{"compound": "La-Rh-Cu-Sn compound LaRhCuSn2", "space_group": "P4/nmm", "system": "(101) slab", "method": "RPBE", "adsorption energy of H by RPBE [eV]": -0.13}
{"compound": "SiC: 4H-SiC with 2 C and 1 O added, and 1 Si removed, structure 2cdd54", "method": "PBEsol", "energy from the start [eV]": -5.05}
{"compound": "indium aluminum oxide InAlO3", "space_group": "R3c", "method": "r²SCAN", "volume [Å³/atom]": 10.2}
{"compound": "La2LuO4I", "space_group": "P4/mmm", "method": "HSE06", "calculated band gap [eV]": 3.59}
{"compound": "Bi2(SO4)3", "space_group": "R-3", "method": "r²SCAN", "density [g/cm³]": 4.07, "energy above competing phases [meV/atom]": 25, "cohesive energy [eV/atom]": 4.24, "measured": "Bi2(SO4)3 (phase not stated): density = 5.08 g/cm³"}
{"compound": "Mg-In compound Mg2In", "space_group": "P-62m", "system": "(10-11) slab", "method": "r²SCAN", "surface energy [J/m2]": 0.61}
{"compound": "PaO(PO4)", "space_group": "C2/c", "method": "r²SCAN", "magnetic moment [μB/atom]": 0.00}
{"compound": "LaCu2P2", "space_group": "I4/mmm", "method": "PBEsol", "formation energy [eV/atom]": -0.80}
{"compound": "Na2SO4", "space_group": "Cmcm", "method": "r²SCAN", "volume [Å³/atom]": 12.3, "measured": "volume = 12.57 Å³/atom (diffraction)"}
{"compound": "thallium strontium fluoride TlSrF5", "space_group": "C2/c", "method": "HSE06", "calculated band gap [eV]": 5.01}
{"compound": "potassium magnesium bromide K2MgBr4", "space_group": "I4/mmm", "method": "r²SCAN", "magnetic moment [μB/atom]": 0.00}
{"compound": "Sc on nitride planes Al·Al·Al·Al·Al·Al·Al·Al·Al·Al·Al·Al on GaN at +0.5% strain, In in channel plane 3", "method": "PBE", "remark": "planes in order from the GaN", "sheet density [10¹²/cm²]": 42.7, "mean barrier height [eV]": 1.24, "least buckling of a nitride plane [Å]": 0.56, "depth of the electron gas [Å]": 5.64, "subband splitting [eV]": 0.960}
{"compound": "Cs-Ba-Pt compound CsBa4Pt5", "space_group": "Cmcm", "method": "PBE", "density [g/cm³]": 8.55, "energy above competing phases [meV/atom]": 51, "cohesive energy [eV/atom]": 4.25, "states at Fermi level [per eV per atom]": 0.30}
{"compound": "NpO3", "space_group": "Pnma", "method": "r²SCAN", "density [g/cm³]": 6.84, "energy above competing phases [meV/atom]": 7, "cohesive energy [eV/atom]": 6.19}
{"compound": "Heusler Rh2ZrSn", "space_group": "Fm-3m", "system": "(211) slab", "method": "r²SCAN", "work function [eV]": 3.97}
{"compound": "AgTaO(SeO3)2", "space_group": "Cmcm", "method": "r²SCAN+rVV10", "calculated least direct gap [eV]": 2.51, "measured": "band gap = 3.55 eV (powder, 295 K, diffuse reflectance)"}